First-principles data

CoAgAl2, (110) film, about 8 Å thick (on the ordered crystal's own axes), with In for the outermost Al by DFT (PBE) -> work function Φ 4.33 eV
calcite-type ScBO3, Ge replacing B, substitution level 1/8 by revTPSS -> net magnetic moment of the simulation cell (spin only) 1 μ_B, largest atomic spin magnetic moment 0.340 μ_B
MgZn4S5 (space group R3m) by PBEsol+D3(BJ) -> calculated E_gap 2.58 eV
Hg4SeTe3 (space group Pmm2) by PET-OMat-S (machine-learned potential) -> volume per atom 35.3 Å^3/atom
TiWGa6 (space group C2/m), (010) surface, 5.7 Å film by DFT (PBE) -> work function Φ 4.31 eV
InGaAl2As2Sb2 (space group Pm) by DFT (PBE) -> E_f -0.20 eV atom⁻¹
In3Se2S (space group Cm), 2D form, 2-layer-thick film by PET-MAD-S 1.6+D3(BJ) (machine-learned potential) -> energy of cleavage 0.30 J/m^2
HfZrTaS6 (space group Cm) by DFT (PBEsol) -> DOS near E_F (about ±0.2 eV) 0.303 states/eV per atom
Cd8Se3STe4 (space group P3m1) by PET-MAD-S 1.6 (machine-learned potential) -> G_H 12.71 GPa, Hill-averaged Young's modulus 34.69 GPa, C11 60.43 GPa, C12 34.99 GPa, C13 30.39 GPa, C33 71.80 GPa
C54 TiGe2(100) slab (space group Fddd), 5.0 Å thick by DFT (PBEsol) -> work function Φ 4.02 eV
Cd2Mn3Te5(11-20) slab (space group R3m), 6.8 Å thick by DFT (PBEsol) (remark: not the ground state) -> total magnetic moment per atom 1.48 μB per atom
C15 Mg2La (space group Fd-3m) by SCAN -> DOS near E_F (about ±0.4 eV) 0.904 states/eV per atom
Na4ZnHg3As4 (space group I-42m) by PET-OMat-S (machine-learned potential) -> E_f -0.21 eV atom⁻¹
TaWSe4 (space group P-6m2), with +0.5% equibiaxial strain applied parallel to (0001) by DFT (PBEsol) -> DOS near E_F (about ±0.4 eV) 0.364 states/eV per atom
AlBN2 (space group R3m) by DFT (PBEsol) -> volume per atom 8.2 Å^3/atom
HPbOBr (space group Pnma), (100) surface, 3.6 Å film by DFT (PBEsol) -> ionisation energy 5.94 eV
Ti2Sn2S7Se (space group Cm) by PET-OMAD-S (machine-learned potential) (remark: doubtful: it includes the strain energy of another functional's geometry) -> E_f -0.81 eV atom⁻¹
In2GaPAs2 (space group P-4m2), neutral antisite Ga on the In sublattice (next to 2 As and 2 P), 24-atom host supercell by DFT (PBEsol) -> mean outward NN displacement Δr around the defect -0.139 Å, largest displacement magnitude among host-lattice atoms 0.147 Å
Mg2Sn, (111) surface slab, ≈12 Å thick, Mg → In substitution at the outermost Mg sites by DFT (PBE) -> work function Φ 3.98 eV
Rb6PAs (space group P-6m2) by DFT (PBE) -> unit cell dimension a 6.102 Å, cell length c 10.75 Å, volumetric mass density 2.964 g/cc, average distance from each atom to its closest neighbor 3.521 Å, closest atom–atom distance 3.498 Å
face-centered cubic Au by WC -> volume per atom 17.1 Å^3/atom; vs experiment: volume = 16.96 Å³/atom (diffraction)
Al2PAs(11-20) slab (space group R3m), 17.7 Å thick by DFT (PBEsol) -> average distance from each atom to its closest neighbor 2.381 Å, separation of the film's two opposite outermost atomic planes 16.45 Å, closest atom–atom distance 2.323 Å
PtNiGe2(010) slab (space group Pmc21), 11.9 Å thick by DFT (PBE) -> work function Φ 4.69 eV
ZnGeAsP (space group I212121) by PET-OMat-S (machine-learned potential) -> volume per atom 22.0 Å^3/atom